{"formula": "BeCu2SiTe4", "sg": "#82", "xc": "DD-r2SCANH with spin-orbit coupling", "excess of the least direct gap over the band gap by DD-r2SCANH [eV]": 0.33}
{"formula": "Zn3MgSc2", "sg": "#164", "xc": "r2SCAN with the coupling to phonons", "Sommerfeld coefficient γ in r2SCAN, with any correction for spin-orbit coupling [mJ/(mol K²)]": 10.28}
{"formula": "Mo3Mn3B4", "sg": "Amm2", "xc": "r²SCAN", "remark": "the magnetic order is undecided", "largest atomic moment [μB]": 2.48, "magnetisation [T]": 0.00, "size of the spin polarisation at Fermi level [%]": 0.00, "lead of parallel spins over the best other order [meV per magnetic atom]": -1}
{"formula": "GaKTe2", "sg": "#122", "xc": "HSE", "theoretical least direct gap [eV]": 2.12}
{"formula": "Bi2WO6", "sg": "Pca21", "xc": "r²SCAN", "least principal strain coefficient in a field along the polar axis [pC/N]": -3.1, "largest coupling of a shear thickness vibration [%]": 42.9, "largest transverse coefficient e31,f of a clamped film [C/m²]": 2.44, "largest harvesting figure e31,f²/ε [GPa]": 15.0}
{"formula": "SnRh3Sr2", "sg": "#166", "xc": "r²SCAN", "density [g/cm³]": 8.10, "energy above competing phases [meV/atom]": -5, "cohesive energy [eV/atom]": 4.34, "states at Fermi level [per eV per atom]": 0.55}
{"formula": "CsLi2BS3", "sg": "Pnma", "case": "(111) surface", "xc": "r2SCAN+rVV10", "surface energy [J/m²]": 0.35}
{"formula": "Mg2SrAs2", "sg": "#164", "xc": "r²SCAN", "shear modulus [GPa]": 40, "Young's modulus [GPa]": 95}
{"formula": "Au8GeS6", "sg": "#33", "xc": "r²SCAN", "shear modulus [GPa]": 10, "Young's modulus [GPa]": 28}
{"formula": "TiCdLi2O4", "sg": "#121", "case": "(001) surface", "xc": "r²SCAN", "surface energy [J/m²]": 0.85}
{"formula": "ZnAl2Se4", "sg": "I-4", "measured": "band gap 3.52 eV (at 13 K, by optical spectroscopy, on a single crystal)", "xc": "HSE", "theoretical band gap [eV]": 3.36}
{"formula": "Mg2ZnSeS2", "sg": "Cmc21", "xc": "DD-RSH-CAM with spin-orbit coupling", "theoretical band gap [eV]": 4.67}
{"formula": "ilmenite-type LiAsO3", "sg": "#148", "xc": "r²SCAN", "lattice thermal conductivity along a at 300 K by the Boltzmann equation in r2SCAN [W/(m K)]": 28.57, "lattice thermal conductivity along b at 300 K by the Boltzmann equation in r2SCAN [W/(m K)]": 28.57, "lattice thermal conductivity along c at 300 K by the Boltzmann equation in r2SCAN [W/(m K)]": 7.26, "free path beyond which half of the heat is carried at 300 K by the Boltzmann equation in r2SCAN [nm]": 56.3, "mean lattice thermal conductivity with one isotope of each element at 300 K by the Boltzmann equation in r2SCAN [W/(m K)]": 21.58, "share of the heat-carrying phonons' scattering that is by four-phonon collisions at 300 K by the Boltzmann equation in r2SCAN [%]": 6.3}
{"formula": "Ni3Hf3Sb4", "sg": "#220", "xc": "r2SCAN+rVV10 with the gap of HSE06, with independent particles", "highest principal refractive index at 1550 nm": 5.52}
{"formula": "SnSr3Li", "sg": "#63", "xc": "r2SCAN+rVV10, for the best-conducting or the mean polarisation", "remark": "above a zero of ε1 at 1.00 eV that is too damped to count", "energy of the lowest plasmon for the best-conducting or the mean polarisation [eV]": 9.28}
{"formula": "half-Heusler NiMgSb", "xc": "Meep, on r2SCAN+rVV10", "wire-grid extinction ratio at 193 nm [dB]": 19.2, "wire-grid transmittance at 193 nm [%]": 35}
{"formula": "HgAg2SiS4", "sg": "#33", "xc": "r²SCAN", "bulk modulus [GPa]": 58}
{"formula": "CaNb2O6", "sg": "P21/c", "xc": "DD-r2SCANH with spin-orbit coupling", "theoretical band gap [eV]": 5.42}
{"formula": "rocksalt CaTe", "sg": "#225", "case": "ISPIN = 1", "xc": "r²SCAN", "shear modulus [GPa]": 26.3, "Young's modulus [GPa]": 64.6}
{"formula": "NdIrSi3", "sg": "I4mm", "xc": "r²SCAN", "volume [Å³ per atom]": 17.7}
{"formula": "K3YB2O6", "sg": "#58", "xc": "r²SCAN", "density [g/cm³]": 3.05, "energy above competing phases [meV/atom]": -44, "cohesive energy [eV/atom]": 5.71}
{"formula": "MgTi3", "sg": "P63/mmc", "xc": "r²SCAN", "shear modulus [GPa]": 36, "Young's modulus [GPa]": 94}
{"formula": "garnet-type Sc2Sr3Ge3O12", "xc": "r²SCAN", "theoretical Kane energy of the transition across the least direct gap [eV]": 0.72}
{"formula": "BeAg2SiS4", "sg": "#82", "xc": "DD-r2SCANH with spin-orbit coupling", "theoretical band gap [eV]": 3.85}